According to r2SCAN, AgCu₃Ni₂Sn₂ (space group Pmm2) (ε_[100] = +0.75%, uniaxial) has an atomic volume of 14.3 Å3/atom.

According to PBE, beta-quartz GeO₂ has an atomic volume of 16.9 Å3/atom. When GeO2 (P42/mnm) is measured, the volume is 9.20 Å³/atom (diffraction).

At the AM05 level, diamond (C) shows an atomic volume of 5.6 Å3/atom. In experiments on it, the volume is 5.67 Å³/atom (303 K, diffraction).

At the PBEsol level, InBN₂ (space group P3m1) shows an atomic volume of 10.4 Å3/atom.

According to PBEsol, In₂TeO (space group Ima2) (at 1 GPa) has an atomic volume of 26.5 Å3/atom.

At the LDA level, CoNi₂Si₆ (space group I4/mmm) shows an atomic volume of 12.5 Å3/atom.

At the PET-OMAD-S (machine-learned potential) level, Zr₃Ti₂Si₃ (space group P6₃/mcm) shows an atomic volume of 17.1 Å3/atom.

At the LDA level, Ga3PAs2 (space group Imm2) shows an atomic volume of 21.3 Å3/atom.